Computed values

| formula | space group | case | measured | theory | remark | highest optical phonon frequency at Γ [cm⁻¹] |
|---|---|---|---|---|---|---|
| Li4AsCl | R-3m | - | - | PET-OMat-S (machine-learned potential) | without LO-TO splitting | 446 |
| lanthanum gallium selenide (LaGaSe3) | Pm-3m | - | - | PET-OMAD-S (machine-learned potential) | without LO-TO splitting | 230 |
| MoO3 | Pm-3m | on the lattice of ReO3 | unstrained MoO3 (orthorhombic alpha, Pnma): highest zone-centre phonon 994 cm⁻¹ (powder, micro-Raman) | PBEsol | without LO-TO splitting | 560 |
| lead tin selenide (PbSn2Se3) | P-3m1 | -3% uniaxial strain along [0001] | - | SevenNet-l3i5 (machine-learned potential) | without LO-TO splitting | 152 |
| intermetallic TaRe | Cmmm | - | - | LDA | without LO-TO splitting | 211 |
| MoSTe | R3m | - | - | PBE+D3(BJ) | without LO-TO splitting | 414 |
| ScInAl2O6 | P-3m1 | - | - | r2SCAN | without LO-TO splitting | 795 |
| NaCl-type CdS | - | +4.5% biaxial strain in the (001) plane | CdS (F-43m): highest zone-centre phonon 246 cm⁻¹ (film, 4.1 nm, 100 K, in situ resonant Raman) | WC | without LO-TO splitting | 215 |
| 1T-SnSe2 | - | +2% biaxial strain in the (0001) plane | - | vdW-DF | without LO-TO splitting | 215 |
| cubic perovskite RbZnF3 | Pm-3m | +1.5% biaxial strain in the (111) plane, other dimensions held | - | PBE | without LO-TO splitting | 306 |
| manganese nickel niobium oxide (Mn2NiNbO6) | R3 | - | - | MACE-MPA-0 (machine-learned potential) | not the ground state; without LO-TO splitting | 664 |
| ordered Ta0.75Nb0.25S2 | - | 2D sheet, +3% biaxial strain in its plane | - | PBEsol | without LO-TO splitting | 386 |
| intermetallic Ti3WCo8 | R3m | - | - | PET-OMat-S (machine-learned potential) | without LO-TO splitting | 374 |
| La2YAlO6 | Pm | - | - | SevenNet-l3i5 (machine-learned potential) | without LO-TO splitting | 680 |
| intermetallic ThCu2Pb2 | P4/nmm | - | - | PET-MAD-S 1.6 (machine-learned potential) | without LO-TO splitting | 212 |
| cubic perovskite CsMgF3 | - | - | - | r2SCAN | without LO-TO splitting | 303 |
| L12 Pd3Au | - | - | - | LDA | without LO-TO splitting | 228 |
| γ′-AlPt3 | - | - | - | LDA | without LO-TO splitting | 225 |
| GeO2 | P6_422 | on the lattice of TiO2 | unstrained GeO2 (rutile-type, P42/mnm): highest zone-centre phonon 873 cm⁻¹ (300 K, micro-Raman spectroscopy) | rigid-ion Morse (force field) | without LO-TO splitting | 878 |
| ordered Sc0.6In0.4N | R-3m | - | - | MACE-MPA-0+D3(BJ) (machine-learned potential) | without LO-TO splitting | 570 |
| CdZnSSe | P3m1 | - | - | PBE | without LO-TO splitting | 264 |
| potassium iodide (KI) | P6_3/mmc | at 1 GPa | KI (Fm-3m): highest zone-centre phonon 101 cm⁻¹ (film, far-infrared transmission) | PBE | without LO-TO splitting | 146 |
| Cd2Zn2S3Se | P3m1 | - | - | r2SCAN | without LO-TO splitting | 329 |
| In2Ga2SSe3 | P3m1 | - | - | PBE+D3(BJ) | without LO-TO splitting | 291 |
| iron cobalt nickel boride (Fe5CoNi2B8) | Pm | - | - | MACE-MPA-0 (machine-learned potential) | without LO-TO splitting | 692 |
| YScO3 | I4/mcm | - | - | MACE-MPA-0 (machine-learned potential) | without LO-TO splitting | 789 |
| lithium scandium sulfide (LiScS2) | R-3m | -3% biaxial strain in the (0001) plane | - | PBE+D3(BJ)-ATM | without LO-TO splitting | 391 |
| HfSiO4 | Cmmm | - | HfSiO4 (I41/amd): highest zone-centre phonon 1022 cm⁻¹ (powder, Raman spectroscopy) | BLYP | without LO-TO splitting | 815 |
| CuPt-ordered InP0.5As0.5 | R3m | - | - | PBEsol | without LO-TO splitting | 300 |
| scandium tantalum sulfide (ScTaS2) | P-3m1 | - | - | SevenNet-l3i5 (machine-learned potential) | without LO-TO splitting | 314 |
| cubic BaZrO3 | - | - | highest zone-centre phonon 520 cm⁻¹ (cubic perovskite, ceramic, IR spectroscopy) | r2SCAN | without LO-TO splitting | 496 |
| tin cobalt hydride (SnCoH3) | Cmcm | - | - | MACE-MPA-0 (machine-learned potential) | without LO-TO splitting | 2455 |